First-principles data

Compound	Space group	System	Method	Remark	Result	measured
Hg3SeTe2	Cm	Cm ordered phase	r²SCAN	-	theoretical density 7.720 g/cc; mean nearest-neighbour (NN) spacing 2.748 Å; a 7.896 Å; b-axis length 13.69 Å; lattice constant c 7.899 Å; angle between the a and c axes of the conventional cell 109.4 degrees	-
HfSiGe2O8	C2/m	33% unlike-species pairs, C2/m ordering	r²SCAN	-	E_form -2.52 eV per atom	-
Au3Ga	Immm	-	PET-OMat-S (machine-learned potential)	-	E_form -0.11 eV per atom	-
SrPb2SnTe4	P4/mmm	applied [110]–[001] shear of +2.25%	HSE	-	theoretical VBM–CBM gap 1.07 eV	-
LiLuNiSn	F-43m	-	EV93	-	refractive index difference n_e − n_o 0.000	-
AuPt5	C2/m	external pressure of 16 GPa	GGA-PBEsol	-	elastic Debye temperature θ_D 259.1 K	-
CuAs2O6	P-1	-	SevenNet-l3i5 (machine-learned potential)	without LO-TO splitting	maximum zone-center phonon frequency (no LO-TO splitting) 797 cm-1	-
Cu2SnS2Te	Imm2	-	WC	-	lowest zone-center optical phonon frequency (negative if imaginary) 49.75 cm-1	-
HfMnCoPt	Pmmm	+0.5% biaxial strain in the (001) plane	GGA-PBEsol	-	V/N 14.4 Å3/atom	-
Ga7N2P2As3	R3m	applied [0001]–[1-100] shear of +2.4%	r²SCAN	-	mean nearest-neighbour (NN) spacing 2.209 Å; d_min(As–first shell) 2.354 Å; distance from As to its farthest first-shell neighbor 2.440 Å	-
Na2AlH5	P4/mmm	-	r²SCAN	-	V/N 12.1 Å3/atom	-
WP	I4_1/amd	-	MACE-MPA-0 (machine-learned potential)	-	E_form -0.09 eV per atom	-
γ-InSe	R3m	+1.2% biaxial strain in the (10-10) plane	evGW0@r²SCAN	-	theoretical lowest direct bandgap 1.454 eV	unstrained InSe (rhombohedral, R3m): smallest direct gap 1.35 eV
Pb2CdSn2S5	R-3m	-	SCAN	-	theoretical VBM–CBM gap 0.46 eV	-
double perovskite LiLa2TaO6	-	applied [100]–[010] shear of +3.6%	HSE	-	theoretical lowest direct bandgap 5.659 eV; E_strained − E_unstrained 2.412 meV per atom; shear stress τ 1.658 GPa	-
Sc11Fe3Ir	Fm-3m	-	GGA-PBE	-	largest single-site spin moment (m_max) 0.000 μ_B	-
SrIrNi	Imma	+1.6% uniaxial strain along [100]	HSE12s+SOC	-	density of states within about 0.2 eV of the Fermi energy 0.469 states/eV per atom	-
Ba3MnO4	R-3c	-	PET-OMat-S (machine-learned potential)	-	Voigt–Reuss–Hill shear modulus 28.61 GPa; E_Hill 74.94 GPa; C11 113.3 GPa; C12 52.48 GPa; C13 44.82 GPa; C33 86.75 GPa	-
Na3BrI2	Imm2	-	GGA-PBEsol	-	static dielectric constant 4.2	-
Ti3Co2Cu	P4/mmm	applied [001]–[100] shear of +0.75%	r²SCAN	-	density of states within about 0.2 eV of the Fermi energy 1.161 states/eV per atom; E_strained − E_unstrained 0.129 meV per atom; shear stress τ 0.416 GPa	-
MgCdTe2	P-4m2	-	LMBJ	-	theoretical VBM–CBM gap 2.46 eV	-
niningerite (MgS)	-	-	r²SCAN+D4	-	V/N 17.4 Å3/atom	volume 17.61 Å³/atom (diffraction)
Ba2Au6Tl5In	Pm	-	HSE	-	theoretical VBM–CBM gap 0.00 eV	-
Mg4Sn3GeP8	P1	-	PET-MAD-S 1.6 (machine-learned potential)	without LO-TO splitting	maximum zone-center phonon frequency (no LO-TO splitting) 363 cm-1	-